Computed values

cubic zirconium dioxide by r²SCAN+rVV10 => highest vibrational frequency at Γ including longitudinal-transverse optical splitting 671 1/cm, LO phonon frequency at Γ 671 1/cm [observed: zone-centre LO phonon 680 cm⁻¹ (fluorite)]
lithium barium tantalum oxide LiBa4Ta3O12 [P6_3mc] by HSE06 hybrid DFT => formation energy from the elements -3.06 eV per atom
orthorhombic YFeO3 [Pnma] by RPBE => V/N 11.8 Å3/atom [observed: volume 11.19 Å³/atom (diffraction)]
2H-zinc sulphide by r²SCAN+D4 => elastic stiffness coefficient c33 155 GPa, elastic stiffness coefficient c44 29.6 GPa, elastic stiffness coefficient c66 34.5 GPa [observed: C33 138 GPa (single crystal, ultrasonic), C44 28.6 GPa, C66 32.4 GPa]
ClNa3O4W [P4/nmm] by optB88-vdW => lattice constant a 7.498 Å, c 5.322 Å [observed: a = 7.518, c = 5.36 Å (293 K, diffraction)]
NaCeP2Se6 [P21/c] by rVV10 => V/N 26.1 Å3/atom [observed: volume 25.52 Å³/atom (293 K, diffraction)]
Ruddlesden-Popper Sr2TiO4 [I4/mmm] by revPBE+D3 => lattice constant a 3.890 Å, c 12.576 Å [observed: a = 3.89, c = 12.609 Å (tetragonal Ruddlesden-Popper n=1, ceramic, powder XRD)]
mercurous fluoride [I4/mmm] by r2SCAN meta-GGA => lattice constant a 3.670 Å, c 10.973 Å [observed: a = 3.66, c = 10.9 Å (calomel type (D3_1))]